DFT results

Calculations on CuY2O4 (space group Cmce, No. 64) (double counting: following, kelvin: 600) with PBEsol+DMFT at 600 K yield a magnetic-ion share of the DOS at whichever edge of that gap has the smaller share of 64 %.

As measured, V4Ag2O11 (C2/m) has a band gap of 2.0 eV (nanostructure, diffuse reflectance). With r2SCAN meta-GGA, we obtain for epsilon-V4Ag2O11 a computed energy band gap of 0.82 eV.

With DD-RSH-CAM with spin-orbit coupling, we obtain for Ga3PSe3 (space group Pc, No. 7) a computed smallest vertical gap relative to the band gap E_g, both from DD-RSH-CAM of 0.00 eV.

Experimentally, BiCa3N (Pm-3m) has a volume of 23.36 Å³/atom (diffraction). With r2SCAN+rVV10, we obtain for cubic antiperovskite BiCa3N a volume of 23.1 A^3/atom.

With r2SCAN meta-GGA, we obtain for Ga13Sc4 (space group Cmmm, No. 65) a heat of formation of -0.38 eV/atom.

Calculations on CoIr (space group P4/mmm) with r2SCAN meta-GGA yield a heat of formation of 0.07 eV/atom.

With r2SCAN meta-GGA, we obtain for Ni7Ca6 (space group R-3m, No. 166) a heat of formation of 0.09 eV/atom.

With r2SCAN meta-GGA, we obtain for NiU (space group Fd-3m, No. 227) a mass density of 15.78 g/cm^3, a cohesive energy (E_coh) of 5.35 eV/atom and a total DOS at the Fermi energy of 0.68 per eV per atom.

Calculations on CrVO4-type InPO4 (space group Cmcm, No. 63) with HSE06 hybrid DFT yield a computed minimum direct band gap of 4.75 eV.

Calculations on MgGeB2O6 (space group R-3, No. 148) with HSE06 hybrid DFT yield a net spin moment of 0.00 μB/atom.

Calculations on ReRbN2 (space group Cmce, No. 64) with r2SCAN meta-GGA yield a heat of formation of -0.33 eV/atom.

With r2SCAN meta-GGA, we obtain for MnUC2 (space group Pnma, No. 62) a net spin moment of 0.00 μB/atom.

Calculations on Rb2O2 (space group I4_1/amd, No. 141) with HSE06 hybrid DFT yield a computed energy band gap of 1.48 eV.

With r2SCAN meta-GGA, we obtain for ordered Rb0.4Na0.6N3 (space group P-1, No. 2) a mass density of 2.25 g/cm^3.

Calculations on Na2TiS3 (space group C2/m) with DD-r2SCANH yield a bandgap difference (lowest direct − fundamental, DD-r2SCANH) of 0.23 eV.

Experimentally, SrF2 (Fm-3m) has a cohesive energy of 367.1 kcal/mol. Experimentally, SrF2 (fluorite, Fm-3m) has a density of 4.277 g/cm³ (from X-ray cell). Calculations on orthorhombic SrF2 with r2SCAN meta-GGA yield a mass density of 4.74 g/cm^3, a decomposition energy (negative if stable) of 27 meV/atom and a cohesive energy (E_coh) of 5.40 eV/atom.

Calculations on InPt3Cs3 (space group C2/m, No. 12) with DFT (PBE) yield a volume of 36.3 A^3/atom.

Calculations on VOF (space group Pmn2_1, No. 31) with r2SCAN+U yield a max. atomic moment of 1.52 μB, a magnetisation μ_0M of 0.71 T and a ferromagnetic stabilization energy relative to the lowest competing magnetic order of 4 meV per magnetic atom.

Calculations on Sr4SiI3Br (space group C2/m, No. 12) with r2SCAN meta-GGA yield a heat of formation of -1.56 eV/atom.

With r2SCAN+U, we obtain for KVF3 (space group Cmc21) a mass density of 3.33 g/cm^3.

Calculations on Ar2KRuF6 (space group Fm-3m, No. 225) with r2SCAN meta-GGA yield a volume of 19.2 A^3/atom.

With r2SCAN+U, we obtain for GaCoF7 (space group P-1, No. 2) a computed energy band gap of 0.80 eV.

With r2SCAN+U, we obtain for V2CaNa2O6 (space group I4/mmm, No. 139) a volume of 12.2 A^3/atom.

With r2SCAN+rVV10, we obtain for Be2KCN3 (space group Cmcm, No. 63) a net spin moment of 0.00 μB/atom.

In experiments on FeCaF5 (P21/c), the density is 3.22 g/cm³. Calculations on FeCaF5 (space group C2/c, No. 15) with r2SCAN meta-GGA yield a mass density of 3.14 g/cm^3, a decomposition energy (negative if stable) of 19 meV/atom and a cohesive energy (E_coh) of 4.89 eV/atom.

Calculations on MnLi3Rb2S4 (space group Ibam, No. 72) with r2SCAN meta-GGA yield a mass density of 2.79 g/cm^3, a cohesive energy (E_coh) of 3.44 eV/atom and a total DOS at the Fermi energy of 0.352 per eV per atom.

With r2SCAN meta-GGA, we obtain for LaNi4B (space group P6/mmm) (element: H) a mean binding energy of hydrogen in the interstices of 0.37 eV/atom, a volume expansion upon H insertion of 7.0 %, a hydrogen atoms accommodated per host formula unit of 1.5, an energy above competing phases after full H insertion of 38 meV/atom and an abs(ΔV) per H atom added of 3.6 Å3.

When GaAgS2 (I-42d) is measured, the volume is 21.30 Å³/atom (diffraction). Calculations on tetragonal GaAgS2 with r2SCAN+rVV10 yield a volume of 21.2 A^3/atom.

Calculations on PCl3·H2O (space group P21) with r2SCAN+D4 yield a heat of formation of -0.91 eV/atom.

With DFT (PBE), we obtain for LiCoPdF6 (space group P-31c) a heat of formation of -1.81 eV/atom.

Calculations on MnPoBr6 (space group P-31c) with r2SCAN+U+rVV10 (remark: the magnetic order is undecided) yield a max. atomic moment of 4.55 μB, a magnetisation μ_0M of 0.00 T and a ferromagnetic stabilization energy relative to the lowest competing magnetic order of 0.0 meV per magnetic atom.

With r2SCAN meta-GGA, we obtain for MoAgNaO4 (space group C2/m, No. 12) a mass density of 4.65 g/cm^3, a decomposition energy (negative if stable) of 10 meV/atom and a cohesive energy (E_coh) of 4.76 eV/atom.